At the r²SCAN+U, Reuss's bound at 300 K level, Mn2SiO4 olivine shows a r2SCAN+U Reuss bulk modulus BR at room temperature of 121.2 GPa. Measurements on it find a bulk modulus of 127.88 GPa (olivine, single crystal, 298 K, isothermal, Hill average of single-crystal constants, resonance).

According to r²SCAN+U, Reuss's bound at 300 K, monoclinic MoGd2O6 has a r2SCAN+U Reuss bulk modulus BR at room temperature of 112.0 GPa.

At the r²SCAN+U, Reuss's bound at 300 K level, MoCaO3 in Pnma shows a r2SCAN+U Reuss bulk modulus BR at room temperature of 170.9 GPa.

According to r²SCAN+U, Reuss's bound at 300 K, CaLaCrTiO6 in Pc has a r2SCAN+U Reuss bulk modulus BR at room temperature of 182.9 GPa.

At the r²SCAN+U, Reuss's bound at 300 K level, 3R-CrCuO2 shows a r2SCAN+U Reuss bulk modulus BR at room temperature of 153.7 GPa. When it is measured, the bulk modulus is 156.7 GPa (powder, high-pressure X-ray diffraction).